Calculated properties

Task: estimate the MACE-MPA-0 (machine-learned potential) result for ScInNb2O8 [P2] (remark: without LO-TO splitting).
Answer: highest-frequency Γ mode without LO–TO splitting 775 1/cm

Task: estimate the PBEsol result for B1 HfN (at 6 GPa).
Answer: a 4.467 angstrom, density 14.34 g/cm³, mean nearest-neighbor separation 2.234 angstrom, minimum first-shell distance around Hf 2.234 angstrom, longest center-to-vertex distance in the Hf coordination polyhedron 2.234 angstrom and volume change -1.961 %
In the lab, HfN (Fm-3m) at ambient pressure shows a = 4.527 Å (powder X-ray diffraction) and a density of 14 g/cm³ (theoretical density).

Q: What does r2SCAN give for Ga2 In1 N7 Sc2 Y2 [Imm2, no. 44] (+1% biaxial strain in the (010) plane)?
A: The calculated E_gap is 1.48 eV.

Q: What does PBE give for Al1 As3 In5 N3 [Cm, no. 8] (+2.25% uniaxial strain along [010])?
A: The density of states within about 0.4 eV of the Fermi energy is 0.058 states/eV per atom, the elastic strain energy is 2.626 meV/atom and the applied uniaxial stress (σ > 0 for tension) is 1.941 GPa.

Q: What does LDA give for Cd1 Hg2 Te3 [C2, no. 5] (+3% uniaxial strain along [100], other dimensions held)?
A: The elastic strain energy is 4.504 meV/atom and the applied uniaxial stress (σ > 0 for tension) is 1.613 GPa.

Q: What does PBEsol give for As1 Bi1 Ca4 [I4mm, no. 107] (at 2 GPa)?
A: The V/N is 27.9 Å³/atom.

Q: What does PBE give for K1 Nb1 O3 [Pm-3m, no. 221] (+1% biaxial strain in the (001) plane)?
A: The lowest q = 0 optical phonon frequency ν_opt (minus sign if imaginary) is -281.7 1/cm.

Q: What does LDA give for Ga2 Pd2 Sm1 [I4/mmm, no. 139] (-2% biaxial strain in the (110) plane)?
A: The out-of-plane strain ε⊥ for the (110) orientation is 3.370 %.

Q: What does PBE give for Y2O3 [R-3c] (-0.8% biaxial strain in the (11-20) plane)?
A: The out-of-plane strain ε⊥ for the (11-20) orientation is 0.659 %.

Task: estimate the MACE-MPA-0 (machine-learned potential) result for Cl8 Cs1 Rb1 [Pc, no. 7] (+0.75% biaxial strain in the (100) plane).
Answer: V/N 35.1 Å³/atom

Q: What does PBE give for Pd1 Pt1 S2 [Pmmm, no. 47] (Pmmm order with 33% unlike pairs)?
A: The density is 7.919 g/cm³, the mean nearest-neighbor separation is 2.337 angstrom, the a is 3.534 angstrom, the lattice parameter b is 6.132 angstrom and the unit-cell edge length c is 10.61 angstrom.

Task: estimate the PET-OMat-S (machine-learned potential) result for Al1 C1 N1 Ti1 [P4/mmm, no. 123].
Answer: shear modulus (VRH average) 144.5 GPa, VRH Young's modulus 362.1 GPa, single-crystal elastic constant C11 476.4 GPa, single-crystal elastic constant C12 123.2 GPa, single-crystal elastic constant C13 159.8 GPa and single-crystal elastic constant C33 365.1 GPa

Task: estimate the PET-OMat-S (machine-learned potential) result for rutile VO2 [P42/mnm] (-0.5% uniaxial strain along [001]) (remark: doubtful: it relaxed to a cell whose proportions differ from the given one's by over 8%).
Answer: elastic strain energy 0.233 meV/atom and applied uniaxial stress (σ > 0 for tension) -1.340 GPa

Task: estimate the PBE result for Mo1 O4 W1 [P21/c, no. 14] (remark: doubtful).
Answer: density of states within about 0.4 eV of the Fermi energy 0.351 states/eV per atom

Task: estimate the LDA result for La1 Na1 O6 Sn2 [Fm-3m, no. 225] (at 2.5 GPa).
Answer: calculated E_gap 2.12 eV

Q: What does PBE give for double perovskite LiLa2RuO6 (+0.75% uniaxial strain along [010]) (remark: not the ground state)?
A: The longest center-to-vertex distance in the Ru coordination polyhedron is 1.981 angstrom and the average Poisson strain is -0.211 %.